Computed values

W3Ta (Pm-3n) by r2SCAN → volume 16.7 Å³/atom
CaPb2Te3 (Immm) by r2SCAN → volume 34.3 Å³/atom
InAl2NAs2 (P3m1) by PBEsol (remark: doubtful: it relaxed to a cell whose proportions differ from the given one's by over 8%) → volume 20.0 Å³/atom
WZ aluminum arsenide, uniaxial strain ∥ [0001]: -3.6% by PBEsol → volume 22.4 Å³/atom; vs measured: unstrained AlAs (F-43m): volume 22.67 Å³/atom (diffraction)
RbNaTe (P4/nmm) by PBEsol+D3 → volume 35.8 Å³/atom
WPd4 (R-3m) by r²SCAN-L → volume 15.4 Å³/atom
Ti4Al3Ag (I4/mmm) by PBEsol → volume 15.9 Å³/atom
Cu2ZnBr4 (P-42m), at p = 4.5 GPa by AM05 → volume 22.3 Å³/atom
La4C4SO3 (Cm) by LDA → volume 17.8 Å³/atom
Ti3Cu2 (I4/mmm), at p = 4 GPa by SOGGA11 → volume 15.4 Å³/atom
Cs2SnCl4Br2 (I4/mmm) by PBEsol → volume 32.3 Å³/atom
Li2CdSnSeSTe2 (Cm) by r2SCAN → volume 28.4 Å³/atom
Ga3Al3TeSe2S3 (P31m), -2% isotropic strain within the (0001) plane by r²SCAN+D3(BJ) → volume 23.6 Å³/atom
Sc4AuZn3 (P4/mmm) by PBEsol → volume 18.2 Å³/atom
ZrVSb (I4/mmm) by HSE06 → volume 19.2 Å³/atom
W2Mn3CoGa2 (I4mm) by MACE-MPA-0 (machine-learned potential) → volume 12.9 Å³/atom